Simulation summary

An atomically thin sheet of Mo1 S7 Te1 W3 was studied in GFN1-xTB (tight binding), where its computed band gap equals 1.87 eV.
Within PBE, monoclinic ordered In$_{0.6}$Al$_{0.4}$As in Cm is found to have a formation enthalpy of -0.33 eV per atom.
Within SevenNet-l3i5 (machine-learned potential), cubic Ni3 Zn1 in Pm$\bar{3}$m (remark: without LO-TO splitting) is found to have a highest phonon wavenumber at q = 0 (without LO–TO splitting) of 261 cm^-1.
hexagonal Se6 Si1 W6 Zn1 in P$\bar{6}$ was studied in r2SCAN, where its average DOS within approximately ±0.4 eV of the Fermi level equals 0.297 states/eV per atom.
Within PBE, orthorhombic Cu6 Ga1 Sn1 in Pmm2 (-0.8% (001) biaxial strain) (remark: doubtful: the k-mesh, or the interpolation on it, may be too coarse) is found to have an average DOS within approximately ±0.2 eV of the Fermi level of 0.274 states/eV per atom.
Within PBE+D3(BJ), rhombohedral Ge1 N2 Zn1 in R3m (in the ZnSiN$_{2}$ lattice) is found to have a G$_{VRH}$ of 78.36 GPa, an E$_{VRH}$ of 212.0 GPa, a C11 of 363.9 GPa, a C12 of 176.7 GPa, a C13 of 161.7 GPa and a C33 of 432.6 GPa.
Within PBEsol, tetragonal BaTiO$_{3}$ in P4mm (+0.5% (100) biaxial strain) is found to have a mean atomic volume of 12.7 A^3/atom. Measurements on unstrained BaTiO3 (P4mm) find a volume of 12.86 Å³/atom (diffraction).
Within revTPSS, monoclinic Al1 O7 Si2 Y1 in C2/m (remark: doubtful: it includes the strain energy of another functional's geometry) is found to have a formation enthalpy of -3.09 eV per atom.